Simulation summary

Ag4In3Ga(SeO4)8 in C2/m, (42-1) surface by r2SCAN meta-GGA (remark: perhaps lowered by a distortion) => surface energy γ 0.4 J/m^2
Ba8LaCr7F40 in P1 by r²SCAN+U => V/N 14 Å³ per atom
ZnZrNb2O8 in C2/c by r2SCAN meta-GGA => ΔEf -2.9 eV atom⁻¹
TiCrC2 in P63/mmc by r²SCAN+rVV10 => compression modulus 265 GPa
KCuPdSe5 in P21/m, neutral copper vacancy (V_{Cu}), Cu-rich by r2SCAN meta-GGA => E_f 0.9 eV
RhCu3 in I4/mmm by r2SCAN meta-GGA => V/N 12 Å³ per atom
Ge3Se2S in Pnma by HSE06+D3 => computed band gap 1.5 eV
AgAsSe2 in P-1, non-spin-polarized by r²SCANh => V/N 23 Å³ per atom; vs expt.: AgAsSe2 (R-3m): volume 22.54 Å³/atom (diffraction)
NdMgCu4 in F-43m by r2SCAN meta-GGA => V/N 16 Å³ per atom
L21 Pd2TiIn, (110) surface plane by r2SCAN meta-GGA => work function Φ 4.3 eV
Zr3Cd3O in Fd-3m by r²SCAN+rVV10 => compression modulus 124 GPa
Y2PS in R-3m, (10-17) surface plane by r2SCAN meta-GGA => surface energy γ 1.1 J/m^2